Computed values

GFN1-xTB (tight binding) gives Si substituting for C in Ge7C in P-43m (1 in 4) a density of states within about 0.4 eV of the Fermi energy of 0.075 states/eV per atom. DFT-PBEsol gives a neutral O interstitial in TaSiAs in P4/nmm (24-atom cell) a density of states within about 0.4 eV of the Fermi energy of 0.258 states/eV per atom. DFT (LDA) predicts that a neutral Sb vacancy (next to 1 B and 3 Ga) in GaBSb2 in R3m (28-atom cell) has a density of states within about 0.4 eV of the Fermi energy of 0.184 states/eV per atom. DFT (r2SCAN) gives half-Heusler MnPtSn in F-43m a density of states within about 0.4 eV of the Fermi energy of 0.492 states/eV per atom, a spin polarization near EF of -20.72 % and a highest spin moment of any atom of 4.076 Bohr magnetons. As measured, MnPtSn (F-43m) has an ordered moment of 3.52 μB (cubic half-Heusler, for Mn, 2 K, powder neutron diffraction). AM05 gives Ni substituting for Au (site 2 of 2) in Au3Ag3Sn2 in Amm2 (1 in 12) a density of states within about 0.4 eV of the Fermi energy of 0.326 states/eV per atom. RPBE gives PdPtSi2 in Pm, monoclinic a density of states within about 0.4 eV of the Fermi energy of 0.273 states/eV per atom. DFT-PBEsol predicts that a neutral Sc-site vacancy (V_Sc) in AgScSn in P31m, trigonal (27 atoms per supercell) has a density of states within about 0.4 eV of the Fermi energy of 0.419 states/eV per atom. DFT (r2SCAN) gives Zn substituting for Al in AlBNSb in R3m (25% Zn) (remark: doubtful) a density of states within about 0.4 eV of the Fermi energy of 0.092 states/eV per atom. DFT-PBE predicts that Bi on the Pb site (Bi_Pb) in Ge2PbSi in Pmn21, orthorhombic (with 25% bismuth) has a density of states within about 0.4 eV of the Fermi energy of 0.225 states/eV per atom. DFT-PBEsol gives FePtNi6 in P4/mmm a density of states within about 0.4 eV of the Fermi energy of 1.229 states/eV per atom, a spin polarization near EF of -46.06 % and a highest spin moment of any atom of 2.796 Bohr magnetons. DFT (r2SCAN) gives a neutral B interstitial (B_i) in CN5Ti6 in Cmmm, orthorhombic (24 atoms per supercell) a density of states within about 0.4 eV of the Fermi energy of 0.380 states/eV per atom. DFT-PBEsol predicts that CdCuHf2O6 in R3, rhombohedral (remark: doubtful) has a density of states within about 0.4 eV of the Fermi energy of 0.276 states/eV per atom, a spin polarization near EF of -86.06 % and a highest spin moment of any atom of 0.624 Bohr magnetons. DFT (r2SCAN) predicts that a neutral Ti-site vacancy (V_Ti) (next to 10 Al and 2 Ti) in Al7PtTi4 in Pmmm, orthorhombic (24 atoms per supercell) has a density of states within about 0.4 eV of the Fermi energy of 0.551 states/eV per atom. DFT-PBEsol gives a neutral N-site vacancy (V_N) (next to 4 Hf and 2 Ti) in HfN3Ti2 in I4/mmm, tetragonal (30 atoms per supercell) a density of states within about 0.4 eV of the Fermi energy of 0.389 states/eV per atom. DFT-PBEsol predicts that SeTe in P4/mmm, tetragonal has a density of states within about 0.4 eV of the Fermi energy of 0.606 states/eV per atom. DFT (r2SCAN) gives W on the Cr site (W_Cr) in CrN3Ti2 in P-3m1, trigonal (substitution level 1/4) a density of states within about 0.4 eV of the Fermi energy of 0.406 states/eV per atom, a spin polarization near EF of 4.92 %, a net magnetic moment of the simulation cell (spin only) of 5.782 Bohr magnetons and a highest spin moment of any atom of 2.397 Bohr magnetons. DFT (r2SCAN) predicts that Ni3RuSi8 in Pm-3m (remark: doubtful) has a density of states within about 0.4 eV of the Fermi energy of 0.208 states/eV per atom. DFT (r2SCAN) predicts that a neutral Ta-on-Mo antisite defect (Ta_Mo) in a sheet of MoS4Ta (36 atoms per supercell) has a density of states within about 0.4 eV of the Fermi energy of 0.428 states/eV per atom. DFT-PBE gives W substituting for Ta in α-Ta2C in P-3m1 (1 in 18) a density of states within about 0.4 eV of the Fermi energy of 0.285 states/eV per atom. DFT-PBE predicts that B4CrFe8MnSi2 in I4/m, tetragonal has a density of states within about 0.4 eV of the Fermi energy of 0.895 states/eV per atom, a spin polarization near EF of -16.19 % and a highest spin moment of any atom of 1.954 Bohr magnetons. DFT-PBE predicts that ZrWS3Se in P3m1 (remark: doubtful: the average over energy may be far from the value at the Fermi level itself, and can even change the other way) has a density of states within about 0.4 eV of the Fermi energy of 0.239 states/eV per atom. PBE+D3(BJ) gives a neutral Se-on-S antisite (site 2 of 5) in NbW3S5Se3 in Cm (24-atom cell) (remark: doubtful) a density of states within about 0.4 eV of the Fermi energy of 0.251 states/eV per atom. DFT-PBEsol gives LaSiY in I4/mmm, tetragonal a density of states within about 0.4 eV of the Fermi energy of 1.078 states/eV per atom. DFT-PBE predicts that a sheet of Sn2SeSTe2 has a density of states within about 0.4 eV of the Fermi energy of 0.264 states/eV per atom and a mixing energy relative to isostructural SnSeTe and SnSTe sheets of 1.686 meV per atom.